First-principles data

Q: What does r²SCAN give for La<sub>2</sub>PtCu<sub>3</sub> [Pmm2]?
A: The lattice parameter a is 3.906 Å, the unit-cell parameter b is 4.251 Å, the unit cell dimension c is 7.645 Å, the volumetric mass density is 8.680 g/cm³, the average distance from each atom to its closest neighbor is 2.682 Å and the average distance from Cu to its 3 nearest neighbors is 2.483 Å.

Q: What does GGA-PBEsol give for Mg<sub>4</sub>Cd<sub>2</sub>TeSe<sub>5</sub> [P1] (uniaxial strain ∥ [001]: +1%)?
A: The lattice parameter a is 7.427 Å, the unit-cell parameter b is 7.396 Å, the unit cell dimension c is 7.504 Å, the volumetric mass density is 4.187 g/cm³, the average distance from each atom to its closest neighbor is 2.597 Å and the minimum first-shell distance around Mg is 2.560 Å.

Q: What does r²SCAN give for Al<sub>2</sub>B<sub>5</sub>N<sub>6</sub>P [R3m] (+3% (0001) biaxial strain)?
A: The lattice parameter a is 2.910 Å, the unit cell dimension c is 48.27 Å, the volumetric mass density is 3.139 g/cm³, the average distance from each atom to its closest neighbor is 1.645 Å, the minimum first-shell distance around P is 1.853 Å and the maximum first-shell P–neighbour separation r<sub>max</sub> is 1.950 Å.

Q: What does r2SCAN+D3(BJ) give for HfZr2S2Se2Te2 [Cm] (+1.2% biaxial strain in the (001) plane)?
A: The lattice parameter a is 15.09 Å, the unit-cell parameter b is 3.824 Å, the unit cell dimension c is 8.944 Å, the volumetric mass density is 5.641 g/cm³, the average distance from each atom to its closest neighbor is 2.657 Å and the minimum first-shell distance around S is 2.495 Å.

When Pt2Ge (P-62m) is measured, a = 6.67, c = 3.52 Å (C22).
Task: estimate the r²SCAN result for Fe2P-type Pt2Ge [P-62m].
Answer: lattice parameter a 6.721 Å, unit cell dimension c 3.560 Å, volumetric mass density 16.55 g/cm³, average distance from each atom to its closest neighbor 2.482 Å and average distance from Pt to its 10 nearest neighbors 2.775 Å

Task: estimate the r²SCAN result for Ru<sub>7</sub>Ir [Fmm2].
Answer: lattice parameter a 5.417 Å, unit-cell parameter b 8.549 Å, unit cell dimension c 9.378 Å, volumetric mass density 13.76 g/cm³ and average distance from each atom to its closest neighbor 2.646 Å

Task: estimate the HSE result for Cs2TlCl3 [Immm] (+0.75% biaxial strain in the (001) plane).
Answer: lattice parameter a 4.871 Å, unit-cell parameter b 6.940 Å, unit cell dimension c 14.47 Å, volumetric mass density 3.915 g/cm³, average distance from each atom to its closest neighbor 3.368 Å and minimum first-shell distance around Cs 3.436 Å

Task: estimate the r²SCAN result for Nb<sub>2</sub>Mo<sub>2</sub>CN<sub>3</sub> [P3m1].
Answer: lattice parameter a 2.899 Å, unit cell dimension c 11.54 Å, volumetric mass density 8.535 g/cm³ and average distance from each atom to its closest neighbor 2.177 Å

In the lab, Co3N (hexagonal close-packed) shows a density of 7.92 g/cm³.
Q: What does r²SCAN give for Co3N [P6322]?
A: The lattice parameter a is 4.534 Å, the unit cell dimension c is 4.276 Å, the volumetric mass density is 8.324 g/cm³, the average distance from each atom to its closest neighbor is 1.868 Å, the minimum first-shell distance around Co is 1.868 Å and the maximum first-shell Co–neighbour separation r<sub>max</sub> is 1.868 Å.

Q: What does r2SCAN+D3(BJ) give for Sr<sub>2</sub>IrNi [R3m]?
A: The lattice parameter a is 4.158 Å, the unit cell dimension c is 23.91 Å, the volumetric mass density is 5.929 g/cm³ and the average distance from each atom to its closest neighbor is 2.756 Å.

Q: What does r²SCAN give for Cs<sub>3</sub>K<sub>2</sub>AuSb<sub>2</sub> [R-3m]?
A: The lattice parameter a is 6.250 Å, the unit cell dimension c is 29.35 Å, the volumetric mass density is 4.603 g/cm³, the average distance from each atom to its closest neighbor is 3.319 Å, the minimum first-shell distance around K is 3.620 Å and the maximum first-shell K–neighbour separation r<sub>max</sub> is 3.872 Å.

When ScCuSi (TiNiSi type, Pnma) is measured, the density is 4.81 g/cm³ (X-ray density, X-ray diffraction).
Task: estimate the r²SCAN result for ScCuSi [Cmcm].
Answer: lattice parameter a 4.040 Å, unit-cell parameter b 6.986 Å, unit cell dimension c 6.752 Å, volumetric mass density 4.761 g/cm³, average distance from each atom to its closest neighbor 2.512 Å and average distance from Sc to its 12 nearest neighbors 2.878 Å

Q: What does HSE06+D3 give for LaH<sub>2</sub>Br [R-3m] (at a pressure of 4.5 GPa)?
A: The lattice parameter a is 3.934 Å, the unit cell dimension c is 29.95 Å, the volumetric mass density is 5.481 g/cm³, the average distance from each atom to its closest neighbor is 2.475 Å, the minimum first-shell distance around H is 2.286 Å and the maximum first-shell H–neighbour separation r<sub>max</sub> is 2.641 Å.

Q: What does r²SCAN give for Sr2Zn2Sb2O [P63/mmc]?
A: The lattice parameter a is 4.458 Å, the unit cell dimension c is 19.68 Å, the volumetric mass density is 5.546 g/cm³ and the average distance from each atom to its closest neighbor is 2.475 Å.

Q: What does GGA-PBEsol give for TaNb4 [P-1]?
A: The lattice parameter a is 2.839 Å, the unit-cell parameter b is 4.610 Å, the unit cell dimension c is 7.172 Å, the volumetric mass density is 10.45 g/cm³, the average distance from each atom to its closest neighbor is 2.808 Å and the average distance from Ta to its 8 nearest neighbors is 2.841 Å.

As measured, unstrained Ru (P63/mmc) has a = 2.706, c = 4.281 Å (single crystal, 293 K, X-ray diffraction). As measured, unstrained Ru (hexagonal, P63/mmc) has a density of 12.3 g/cm³ (298 K).
Q: What does r²SCAN give for Ru (ruthenium metal) (uniaxial strain ∥ [1-100]: +2%)?
A: The lattice parameter a is 2.739 Å, the unit cell dimension c is 4.249 Å, the volumetric mass density is 12.31 g/cm³, the average distance from each atom to its closest neighbor is 2.639 Å, the minimum first-shell distance around Ru is 2.639 Å and the maximum first-shell Ru–neighbour separation r<sub>max</sub> is 2.739 Å.

Q: What does HSE give for K<sub>2</sub>Ag<sub>2</sub>ThS<sub>4</sub> [C2/m] (uniaxial strain ∥ [100]: +1.6%)?
A: The lattice parameter a is 15.39 Å, the unit-cell parameter b is 4.175 Å, the unit cell dimension c is 7.743 Å, the volumetric mass density is 4.692 g/cm³, the average distance from each atom to its closest neighbor is 2.760 Å and the minimum first-shell distance around Ag is 2.558 Å.

When LaSeCl (Pnma) is measured, a = 7.606, b = 4.335, c = 9.101 Å (on the paper's own axes).
Task: estimate the r²SCAN result for LaSeCl [Pnma].
Answer: lattice parameter a 7.646 Å, unit-cell parameter b 4.370 Å, unit cell dimension c 9.145 Å, volumetric mass density 5.506 g/cm³, average distance from each atom to its closest neighbor 2.990 Å and average distance from Se to its 5 nearest neighbors 3.184 Å

Q: What does r²SCAN give for TiTaNbIr [F-43m]?
A: The lattice parameter a is 6.368 Å, the volumetric mass density is 13.22 g/cm³ and the average distance from each atom to its closest neighbor is 2.758 Å.

Task: estimate the r²SCAN result for SnSiO4 [Cmmm].
Answer: lattice parameter a 6.254 Å, unit-cell parameter b 6.426 Å, unit cell dimension c 2.950 Å, volumetric mass density 5.903 g/cm³, average distance from each atom to its closest neighbor 1.834 Å and minimum first-shell distance around Si 1.753 Å

Q: What does r²SCAN give for MgZnO<sub>2</sub> [P4/mmm] (uniaxial strain ∥ [110]: -3%)?
A: The lattice parameter a is 2.972 Å, the unit cell dimension c is 4.277 Å, the volumetric mass density is 5.354 g/cm³, the average distance from each atom to its closest neighbor is 2.058 Å, the minimum first-shell distance around O is 2.058 Å and the maximum first-shell O–neighbour separation r<sub>max</sub> is 2.144 Å.

Task: estimate the HSE result for AlNbO<sub>4</sub> (aluminium niobate) [Pnc2] (uniaxial strain ∥ [100]: +0.8%).
Answer: lattice parameter a 4.847 Å, unit-cell parameter b 4.572 Å, unit cell dimension c 5.449 Å, volumetric mass density 5.058 g/cm³, average distance from each atom to its closest neighbor 1.888 Å and minimum first-shell distance around Al 1.850 Å

Q: What does r²SCAN give for TaIr<sub>5</sub> [Cmmm]?
A: The lattice parameter a is 3.884 Å, the unit-cell parameter b is 11.64 Å, the unit cell dimension c is 3.891 Å, the volumetric mass density is 21.56 g/cm³, the average distance from each atom to its closest neighbor is 2.708 Å and the minimum first-shell distance around Ta is 2.707 Å.

Task: estimate the r²SCAN result for In5PAs4 [I-4m2] (-1.2% biaxial strain in the (001) plane).
Answer: lattice parameter a 4.243 Å, unit cell dimension c 30.68 Å, volumetric mass density 5.441 g/cm³, average distance from each atom to its closest neighbor 2.612 Å, minimum first-shell distance around In 2.573 Å and maximum first-shell In–neighbour separation r<sub>max</sub> 2.630 Å

Q: What does r²SCAN give for CdZnSSe [P3m1]?
A: The lattice parameter a is 4.073 Å, the unit cell dimension c is 20.09 Å, the volumetric mass density is 4.985 g/cm³ and the average distance from each atom to its closest neighbor is 2.441 Å.

Task: estimate the r²SCAN result for Ba<sub>2</sub>Zn<sub>2</sub>SiSn [P-6m2].
Answer: lattice parameter a 4.525 Å, unit cell dimension c 9.948 Å, volumetric mass density 5.197 g/cm³ and average distance from each atom to its closest neighbor 2.919 Å

Task: estimate the r²SCAN result for GaAlN<sub>2</sub> [R3m] (at a pressure of 2 GPa).
Answer: lattice parameter a 3.127 Å, unit cell dimension c 15.32 Å, volumetric mass density 4.787 g/cm³, average distance from each atom to its closest neighbor 1.896 Å, minimum first-shell distance around Al 1.877 Å and maximum first-shell Al–neighbour separation r<sub>max</sub> 1.900 Å

Q: What does HSE give for Sc<sub>3</sub>AlN<sub>4</sub> [I4/mmm] (-0.5% (001) biaxial strain)?
A: The lattice parameter a is 4.406 Å, the unit cell dimension c is 8.752 Å, the volumetric mass density is 4.258 g/cm³, the average distance from each atom to its closest neighbor is 2.154 Å, the minimum first-shell distance around Sc is 2.188 Å and the maximum first-shell Sc–neighbour separation r<sub>max</sub> is 2.282 Å.

Task: estimate the r²SCAN result for MgNb<sub>2</sub>B<sub>6</sub> [P6/mmm].
Answer: lattice parameter a 5.329 Å, unit cell dimension c 3.354 Å, volumetric mass density 5.534 g/cm³ and average distance from each atom to its closest neighbor 1.994 Å

Task: estimate the r²SCAN result for BaCa2Pb3S6 [C2/m].
Answer: lattice parameter a 7.335 Å, unit-cell parameter b 12.65 Å, unit cell dimension c 7.319 Å, volumetric mass density 5.347 g/cm³, average distance from each atom to its closest neighbor 2.888 Å and angle β between the conventional lattice vectors a and c 109.4 deg

Q: What does HSE give for CaMgSeS [Amm2] (uniaxial strain ∥ [010]: -2.4%)?
A: The lattice parameter a is 5.669 Å, the unit-cell parameter b is 4.073 Å, the unit cell dimension c is 16.38 Å, the volumetric mass density is 3.081 g/cm³, the average distance from each atom to its closest neighbor is 2.580 Å and the minimum first-shell distance around Ca is 2.734 Å.

Q: What does r²SCAN give for LaTa<sub>2</sub>Ru<sub>3</sub> [P4/mmm]?
A: The lattice parameter a is 3.157 Å, the unit cell dimension c is 10.79 Å, the volumetric mass density is 12.41 g/cm³, the average distance from each atom to its closest neighbor is 2.733 Å and the average distance from Ta to its 8 nearest neighbors is 2.699 Å.